Simulation summary

Formula & Symmetry & System & Theory & Result & measured \\
\hline
tetragonal Y$_3$O$_4$Cl & P4/mmm, tetragonal & - & GGA-PBEsol & unit-cell parameter a 3.857 Å; lattice parameter c 8.785 Å; ρ$_{calc}$ 4.652 g/cm^3; mean nearest-neighbor separation 2.329 Å & - \\
brookite (TiO$_2$) & - & under biaxial strain of -0.5% in the (001) plane & GGA-PBEsol & unit-cell parameter a 5.090 Å; b-axis lattice constant 9.127 Å; lattice parameter c 5.474 Å; ρ$_{calc}$ 4.172 g/cm^3; mean nearest-neighbor separation 1.872 Å; smallest first-neighbour distance of oxygen 1.855 Å & TiO2 (Pbca): a = 5.138 Å (single crystal, 298 K, single-crystal X-ray diffraction, on the paper's own axes); unstrained TiO2 (brookite, Pbca): density 4.123 g/cm³ (from unit cell) \\
rhombohedral FeLa$_2$LiO$_6$ & R-3, rhombohedral & under biaxial strain of -2.4% in the (0001) plane & r²SCAN & unit-cell parameter a 5.320 Å; lattice parameter c 13.29 Å; ρ$_{calc}$ 6.678 g/cm^3; mean nearest-neighbor separation 1.974 Å; smallest first-neighbour distance of oxygen 1.832 Å; first-shell O bond distance (max.) 1.973 Å & - \\
trigonal AlGa$_5$N$_6$ & P31m, trigonal & uniaxial strain ∥ [11-20]: +2% & GGA-PBE & unit-cell parameter a 5.551 Å; lattice parameter c 5.194 Å; ρ$_{calc}$ 5.438 g/cm^3; mean nearest-neighbor separation 1.946 Å; smallest first-neighbour distance of aluminum 1.910 Å; first-shell Al bond distance (max.) 1.921 Å & - \\